First-principles data

1. tetragonal Ti<sub>6</sub>ON<sub>2</sub> in #136: r²SCAN, with independent particles k<sub>film</sub>(365 nm) 2.41, optical constant n of the film at a wavelength of 365 nm 2.23
2. monoclinic Cu<sub>2</sub>HgGeTe<sub>3</sub>S in #8: HSE06 calculated band gap 0.37 eV
3. orthorhombic Nb<sub>4</sub>SnC<sub>2</sub> in #63: r2SCAN spectral width of the hyperbolic region 0.00 eV, CIELAB chroma C*<sub>ab</sub> 7, perceptual lightness L* 78, a* value 0.00, b* value 7, minimum plasma frequency over polarization directions 2.82 eV
4. rhombohedral Y<sub>4</sub>N<sub>3</sub> in #166: r²SCAN+rVV10 formation energy per atom -1.72 eV per atom
5. trigonal CaZn<sub>2</sub>F<sub>6</sub> in #162: r2SCAN bulk elastic modulus 84 GPa
6. calcium metagermanate perovskite in #62: r²SCAN+rVV10 formation energy per atom -2.55 eV per atom; vs measured: CaGeO3 (P-1): formation enthalpy -1280 kJ/mol (298 K, thermochemical tables)
7. Th6PtC4 in Cmcm: r²SCAN+rVV10 shear modulus μ 55 GPa, Young's modulus 143 GPa
8. cubic Ni<sub>2</sub>GaO<sub>4</sub> in #227: r²SCAN, at 300 K with vibrations V(300 K) from r2SCAN with phonon contributions 9.90 Å3/atom
9. cubic MgCd<sub>3</sub>S<sub>4</sub> in #215: Boltzmann equation in r²SCAN r2SCAN BTE coherent share of κ<sub>lat</sub> at room temperature 1.54 %, κ<sub>ph</sub> anisotropy ratio (max/min, 300 K, r2SCAN-BTE) 1.00, smallest principal value of the lattice thermal conductivity tensor at room temperature from the Boltzmann transport equation with r²SCAN 8.85 W/m-K, average phonon linewidth-to-frequency ratio at room temperature from the Boltzmann transport equation with r2SCAN 1.46 %, average κ<sub>L</sub> (r2SCAN, 300 K) 8.85 W/m-K
10. orthorhombic Ta<sub>3</sub>AlC in #63: r2SCAN formation energy per atom -0.52 eV per atom
11. Mg2Si2As3P in C2, (210) surface: r2SCAN specific surface energy 0.79 J m-2
12. cubic Ti<sub>4</sub>O<sub>3</sub>N in #221: r2SCAN volume 9.7 Å3/atom
13. NiIr3 in I4/mmm: r²SCAN+rVV10 largest atom-resolved magnetic moment 0.72 μB, magnetisation μ<sub>0M</sub> 0.27 T, absolute DOS spin polarization at E<sub>F</sub> 16 %, energy gain of the FM state over the most stable alternative spin configuration 15 meV per magnetic atom
14. orthorhombic Sr<sub>3</sub>Fe<sub>2</sub>O<sub>5</sub> in #71: HSE06 calculated smallest direct band-gap energy E<sub>g</sub>,dir 2.34 eV, bandgap calculated with spin–orbit coupling (SOC) 2.15 eV, crystal density 5.21 g/cm^3, formation energy with respect to competing phases 0 meV atom⁻¹
15. orthorhombic W<sub>3</sub>CoB<sub>3</sub> in #63: r2SCAN net magnetization 0.00 μB/atom
16. tetragonal In<sub>2</sub>SnTe in #122: Boltzmann equation in r²SCAN+rVV10 r2SCAN BTE coherent share of κ<sub>lat</sub> at room temperature 2.47 %, κ<sub>L</sub>,max/κ<sub>L</sub>,min (r2SCAN+vdW, 300 K) 1.13, κ<sub>lat</sub> along the lowest-conductivity axis (T = 300 K, r2SCAN+rVV10) 3.66 W/m-K, average frequency-normalised phonon broadening at room temperature from r2SCAN including dispersion interactions 2.0 %, directionally averaged lattice thermal conductivity κ<sub>L</sub> at room temperature from the r2SCAN phonon BTE 3.97 W/m-K